First-principles data

BaGaN (barium gallium nitride) (space group P4/nmm, #129) was studied in LDA, where its DOS within ~0.2 eV of E_F equals 0.305 states/eV per atom.
zinc-blende PbTe (space group F-43m) was studied in DD-RSH-CAM, where its computed band-gap energy equals 1.1 eV. In experiments on PbTe (Fm-3m), the band gap is 0.26 eV.
KLuRuH₆ (potassium lutetium ruthenium hydride) (space group F4̄3m, #216) was studied in PBEsol, where its Poisson's ratio (Hill) equals 0.288, its speed of sound (longitudinal, polycrystalline) equals 4.287 km/s, its polycrystalline transverse sound velocity equals 2.340 km/s and its elastic-constant Debye temperature T_D equals 359.5 K.
Within WC, CaInLiS₃ (calcium indium lithium sulfide) (space group C2/m, #12) is found to have an effective mass of electrons of 0.87 m_e.
Within PET-OMat-S (machine-learned potential), Sr₂ZnAsBi (space group Cmc2₁, #36) is found to have a Voigt–Reuss–Hill shear modulus of 22.55 GPa, a VRH Young's modulus of 55.11 GPa, a Poisson's ratio (Hill) of 0.222, a speed of sound (longitudinal, polycrystalline) of 3.392 km/s, a polycrystalline transverse sound velocity of 2.028 km/s and an elastic-constant Debye temperature T_D of 211.0 K.
Tl₂AlH₅ (thallium aluminum hydride) (space group P4/mmm, #123) was studied in r2SCAN, where its cell volume per atom equals 16 Å³/atom.
Ga₄AlInN₂As₄ (space group P1, #1) was studied in r2SCAN, where its DOS within ~0.4 eV of E_F equals 0.035 states/eV per atom, its highest Gamma-point phonon wavenumber of the calculated cell equals 653.0 cm^-1 and its ΔE_mix vs. Cm Ga₂AlNAs₂ and Cm Ga₂InNAs₂ equals 6.552 meV per atom.
InGaY₂N₄ (indium gallium yttrium nitride) (space group R3m, #160) (+3.6% strain applied along the [112̄0] axis) was studied in HSE06, where its computed E_g (direct) equals 1.599 eV.
Within r2SCAN+D3(BJ)-ATM, Ba (space group Im-3m) (+1.5% biaxial strain in the (001) plane) is found to have a cell volume per atom of 64 Å³/atom. In the lab, unstrained Ba (Im-3m) shows a volume of 62.50 Å³/atom (5 K, diffraction).
Within PBEsol, MgSnP₂O₈ (space group C2/m, #12) (-0.5% equibiaxial strain in (100)) is found to have an ε_s of 8.
Zr₂As (zirconium arsenide) (space group I4/mmm, #139) was studied in PET-OMat-S (machine-learned potential) (remark: without LO-TO splitting), where its highest optical phonon frequency at Γ equals 279 cm^-1.
Within PBEsol, CdZn₄Se₃Te₂ (space group Imm2, #44) (remark: doubtful) is found to have an ε_s of 11.
Within PBEsol+SOC, SnGe (tin germanide) (space group F4̄3m, #216) is found to have a DOS within ~0.4 eV of E_F of 0.069 states/eV per atom and a mixing energy relative to Ge and Sn in the Fd3̄m structure of 26.31 meV per atom.
Within r2SCAN, LaY₂Cu₃O₆ (lanthanum yttrium copper oxide) (space group C2/m, #12) is found to have an ε_s of 11.
Within PET-MAD-S 1.6 (machine-learned potential), WIr₃O₈ (tungsten iridium oxide) (space group R3̄, #148) is found to have a bulk elastic modulus of 260 GPa.
Within r2SCAN+rVV10, HfMoS₂Te₂ (space group P6̄m2, #187) (remark: without LO-TO splitting) is found to have a highest optical phonon frequency at Γ of 377 cm^-1.